Simulation summary

LiCa2ReO6 [Fm-3m]; MACE-MPA-0 (machine-learned potential); mean atomic volume: 12 A^3/atom
ordered Ba0.5Sr0.5ZrO3 [Cmmm]; DFT-PBEsol; mean atomic volume: 14 A^3/atom
Ti2SnMoS8 [C2/m]; DFT-PBEsol; mean atomic volume: 20 A^3/atom
IrAl2 [I4/mmm]; r2SCAN+rVV10; mean atomic volume: 14 A^3/atom
CdIn2SiO6 [P-6m2]; DFT-r2SCAN; mean atomic volume: 13 A^3/atom
Pb2ZrNbO6 [R3m]; SevenNet-0 (machine-learned potential); mean atomic volume: 15 A^3/atom
Pt4Co2Ge3 [Amm2]; DFT-PBE; mean atomic volume: 15 A^3/atom
hcp ruthenium metal [P6_3/mmc], at 8 gigapascals; GFN1-xTB (tight binding); mean atomic volume: 14 A^3/atom; vs experiment: Ru (P63/mmc) at ambient pressure: volume 13.57 Å³/atom (diffraction)
ordered BaZr0.5Ti0.5O3 [P4/mmm]; DFT-PBE; mean atomic volume: 14 A^3/atom
BaPbH6 [R-3m], at 4 gigapascals; DFT-PBEsol; mean atomic volume: 12 A^3/atom
Hf2Ti5N7 [C2/m], C2/m ordered phase, 43% dissimilar pairs; GFN1-xTB (tight binding); mean atomic volume: 9 A^3/atom
Al2O2Te [I4/mmm]; MACE-MPA-0 (machine-learned potential); mean atomic volume: 15 A^3/atom
KPd2O3 [R-3m]; MACE-MPA-0 (machine-learned potential); mean atomic volume: 17 A^3/atom; vs experiment: volume 16.66 Å³/atom (293 K, diffraction)
Na5LiS6 [Amm2], +0.8% (010) biaxial strain; DFT-PBEsol; mean atomic volume: 21 A^3/atom
Hf3Si3N8 [Imm2]; PET-MAD-S 1.6 (machine-learned potential); mean atomic volume: 11 A^3/atom
24R-SiC [R3m], +1% biaxial strain in the (0001) plane; Tersoff (force field); mean atomic volume: 11 A^3/atom; vs experiment: unstrained SiC (24-layer polytype, R3m): volume 10.37 Å³/atom (diffraction)
Ag2Li2OI2 [I4/mmm]; SevenNet-0 (machine-learned potential); mean atomic volume: 22 A^3/atom
Y2Ti2O3S3 [P-4m2], at 5 gigapascals; DFT-PBEsol; mean atomic volume: 16 A^3/atom
tetragonal zirconium dioxide; LAK; mean atomic volume: 12 A^3/atom; vs experiment: volume 11.13 Å³/atom (diffraction)
B4N3P [Cm], -1.5% biaxial strain in the (001) plane; DFT-PBE; mean atomic volume: 7 A^3/atom
Al2PSb [R3m], +1% biaxial strain in the (0001) plane; PET-OMat-S (machine-learned potential); mean atomic volume: 26 A^3/atom
Co2GaAl2 [P3m1]; MACE-MPA-0 (machine-learned potential); mean atomic volume: 14 A^3/atom
ordered TiNb0.5Ta0.5Si4 [Pmm2]; DFT-PBE; mean atomic volume: 15 A^3/atom
Li2MnFeO4 [P2], -1% (001) biaxial strain; DFT-PBE; mean atomic volume: 9 A^3/atom